{"compound": "Gd1 Ge2 Mn2", "space_group": "I4/mmm", "method": "PET-OMat-S (machine-learned potential)", "E_form [eV atom⁻¹]": -0.50}
{"compound": "Ni1 Pd1 S2", "space_group": "Pmm2", "method": "RPBE", "remark": "doubtful: it includes the strain energy of another functional's geometry", "E_form [eV atom⁻¹]": -0.24}
{"compound": "Cu1 O8 Sn7", "space_group": "I4mm", "method": "PBE+D3(BJ)", "E_form [eV atom⁻¹]": -1.25}
{"compound": "Fe1 Pd1", "space_group": "R-3m", "method": "PBEsol", "remark": "doubtful: it includes the strain energy of another functional's geometry", "E_form [eV atom⁻¹]": 0.04}
{"compound": "B1 Ga2 In1 N4", "space_group": "Pm", "method": "PW91", "remark": "doubtful: it includes the strain energy of another functional's geometry", "E_form [eV atom⁻¹]": -0.17}
{"compound": "ordered Sc0.5Al0.5N", "space_group": "R-3m", "method": "r²SCAN", "remark": "doubtful: it includes the strain energy of another functional's geometry", "E_form [eV atom⁻¹]": -1.72}
{"compound": "Pb1 Te2 Yb1", "space_group": "R-3m", "method": "TPSS", "remark": "doubtful: it includes the strain energy of another functional's geometry", "E_form [eV atom⁻¹]": -1.06}
{"compound": "Cd3 Eu3 Rh1 Y7", "space_group": "P6_3/mmc", "method": "PBE+U", "E_form [eV atom⁻¹]": -0.27}
{"compound": "TiMoSi4", "space_group": "Amm2", "method": "MS2", "remark": "doubtful: it includes the strain energy of another functional's geometry", "E_form [eV atom⁻¹]": -0.18}
{"compound": "Mn1 Ru3 Sn6", "space_group": "P-4c2", "method": "PBE", "E_form [eV atom⁻¹]": -0.04}
{"compound": "Bi2CS", "space_group": "Cm", "method": "AM05", "remark": "doubtful: it includes the strain energy of another functional's geometry", "E_form [eV atom⁻¹]": 0.64}
{"compound": "Ga5NP2As2", "space_group": "R3m", "method": "r²SCAN", "E_form [eV atom⁻¹]": -0.32}
{"compound": "Cd3Hg3S3TeSe2", "space_group": "P31m", "method": "MS2", "remark": "doubtful: it includes the strain energy of another functional's geometry", "E_form [eV atom⁻¹]": -0.31}
{"compound": "MoPt2-type VPt2", "method": "PET-OMat-S (machine-learned potential)", "E_form [eV atom⁻¹]": -0.56, "measured": "formation enthalpy = -111.6 kJ/mol, or -0.3856 eV/atom (direct synthesis calorimetry at 1473 K)"}
{"compound": "ordered Sn0.6Ge0.3Si0.1", "space_group": "R3m", "method": "PBEsol", "remark": "doubtful: it includes the strain energy of another functional's geometry", "E_form [eV atom⁻¹]": 0.11}
{"compound": "C2 Sc1 Zn3", "space_group": "P6/mmm", "method": "PBEsol", "E_form [eV atom⁻¹]": 0.66}
{"compound": "Fe1 Pd3", "space_group": "Fm-3m", "method": "PBE", "E_form [eV atom⁻¹]": -0.01, "measured": "Fe1 Pd3 (Pm-3m): formation enthalpy = -63.99 kJ/mol (high-temperature direct synthesis calorimetry)"}
{"compound": "Ti2NbN2", "space_group": "R3m", "method": "LDA", "remark": "doubtful: it includes the strain energy of another functional's geometry", "E_form [eV atom⁻¹]": -1.67}
{"compound": "Ti2GaSeS2", "space_group": "C2", "method": "r²SCAN", "remark": "doubtful: it includes the strain energy of another functional's geometry", "E_form [eV atom⁻¹]": -0.89}
{"compound": "WMoO6", "space_group": "P4/mmm", "method": "r²SCAN", "E_form [eV atom⁻¹]": -2.11}
{"compound": "MgSnO2", "space_group": "Cm", "method": "PBE", "E_form [eV atom⁻¹]": -1.81}
{"compound": "As1 N1 Y2", "space_group": "P3m1", "method": "SevenNet-l3i5 (machine-learned potential)", "remark": "doubtful: it relaxed to a cell whose proportions differ from the given one's by over 8%", "E_form [eV atom⁻¹]": -1.14}
{"compound": "Hf1 Nb1 Se2 Te2", "system": "freestanding sheet", "method": "PET-OMat-S (machine-learned potential)", "E_form [eV atom⁻¹]": -0.83}
{"compound": "Cl1 Cs1 Ge1 I2", "space_group": "Pmm2", "method": "PBEsol", "E_form [eV atom⁻¹]": -1.16}